Calculated properties

formula	space group	system	functional	remark	net spin moment [μ_B/atom]	experimental value
Ni3Pd	No. 65	-1.2% isotropic strain within the (100) plane	GGA-PBE	-	0.57	unstrained Ni0.75Pd0.25 (alloy, Fm-3m): saturation moment per atom = 0.59 μB
BiSnCuCo	No. 156	using the AuCuSnBi cell parameters	r2SCAN+rVV10	-	0.34	-
RhMn3Li2O8	No. 166	-	PBE+U	-	0.71	-
CrTaN2	No. 174	-	LAK	-	0.38	-
PbZnCo4	No. 187	-	optB88-vdW	-	0.78	-
NbRuO4	No. 65	under an applied pressure of 10 GPa	GGA-PBE	-	0.07	-
MoFeSi2	No. 4	under +1.5% shear between [010] and [100]	GGA-PBE	-	0.17	-
GaGdB4	No. 65	-	PBE+U	-	0.00	-
Co5Y	No. 191	-0.5% isotropic strain within the (0001) plane	vdW-DF-C09	-	1.09	unstrained Co5Y (CaCu5 type, P6/mmm): saturation moment per atom = 1.39 μB (4.2 K)
ZnFe2K3F9	No. 123	-	PBE+U	-	0.00	-
1T-VSe2	-	using the PtSe2 cell parameters	r2SCAN+rVV10	doubtful: it relaxed to a cell whose proportions differ from the given one's by over 8%	0.40	-
CrPCl	-	ultrathin sheet, +3% in-plane uniaxial strain perpendicular to the shortest lattice vector	WC	-	0.67	-